Simulation summary

Crystal, Symmetry, Case, Functional, Remark, Result, experiment
SrMgAsO₄F, "C2/c, monoclinic", -, SevenNet-l3i5 (machine-learned potential), -, bulk modulus K 76 GPa, -
Nb2Se5, Fdd2, -, r²SCAN, doubtful: this method may have relaxed the cell to another structure than the given one; without LO-TO splitting, maximum zone-center phonon frequency (no LO-TO splitting) 371 1/cm, -
CuGaSe₂, "R3̄m, rhombohedral", -, r²SCAN, -, calculated minimum direct energy gap 0.844 eV, CuGaSe2 (I-42d): band gap 1.7 eV (experimental value quoted from Samanta)
MgCdMn₄Te₆, "P3m1, trigonal", on the lattice of MgCdZn4Te6, r²SCAN, -, minimum optical phonon frequency ω_min at the Γ point (imaginary modes negative) 16.59 1/cm, -
InGa₂AsSb₂, "P3m1, trigonal", -3% biaxial strain in the (10-10) plane, MACE-MPA-0 (machine-learned potential), -, strain energy 14.75 meV atom⁻¹; mean in-plane stress σ_∥ (positive = tensile) -2.649 GPa, -
AuAgIn₃Sn, "Pmm2, orthorhombic", -, r²SCAN, -, atomic volume 24.4 Å^3/atom, -
Hf2NbAl, P4/mmm, -, r²SCAN, -, formation energy from the elements -0.22 eV atom⁻¹, -
Ga₂Al₂BP₅, "R3m, rhombohedral", +1% biaxial strain in the (10-10) plane, GFN1-xTB (tight binding), -, atomic volume 20.2 Å^3/atom, -
La2Y2Pt2O, I4/mmm, -, HSE, doubtful: it includes the strain energy of another functional's geometry, formation energy from the elements -1.68 eV atom⁻¹, -
TiHf3S5Se3, P3m1, -, HSE, -, average electron effective mass 0.95 m_0, -
ScZr₃O, "Pm3̄m, cubic", -, HSE, -, formation energy from the elements -1.10 eV atom⁻¹, -
Sc₃N₂, "R3̄m, rhombohedral", -, r²SCAN, -, a-axis lattice constant 3.208 angstrom; c 23.99 angstrom; ρ_calc 3.795 g/cc; mean NN distance 2.204 angstrom, -